Calculated properties

SO<sub>2</sub>Cl<sub>2</sub> in Fdd2; r²SCAN+rVV10; magnetic moment per atom 0.0 μB/atom
LiBa<sub>2</sub>InS<sub>4</sub> in C2; r²SCAN; mass density 4.12 g/cc; E<sub>compound</sub> − E<sub>competing</sub> phases 107 meV per atom; E<sub>coh</sub> 4.17 eV atom⁻¹
Cs<sub>3</sub>CrO<sub>4</sub>F in I4/mcm; r²SCAN; computed min. direct gap 3.38 eV
LiSb<sub>3</sub>O<sub>8</sub> in C2/m; LDA; atomic volume 11 Å^3/atom; vs measured: LiSb3O8 (P21/c): volume = 11.20 Å³/atom (diffraction)
FeGe<sub>2</sub>As in I2<sub>1</sub>2<sub>1</sub>2<sub>1</sub>; r²SCAN; formation energy per atom 0.2 eV atom⁻¹
Sr2CuIrO6 in I4/m; r²SCAN; mass density 7.14 g/cc; E<sub>compound</sub> − E<sub>competing</sub> phases -3 meV per atom
Cs<sub>4</sub>CoO<sub>4</sub> in P-42<sub>1</sub>c; GGA-PBE; maximum on-site magnetic moment 2.79 μ_B; magnetisation μ<sub>0M</sub> 0.00 T; energy of the lowest non-ferromagnetic order relative to the ferromagnetic state -3 meV per magnetic atom
SrAgP in P6<sub>3</sub>/mmc; DD-RSH-CAM with spin-orbit coupling; computed smallest vertical gap relative to the band gap E<sub>g</sub>, both from DD-RSH-CAM 0.00 eV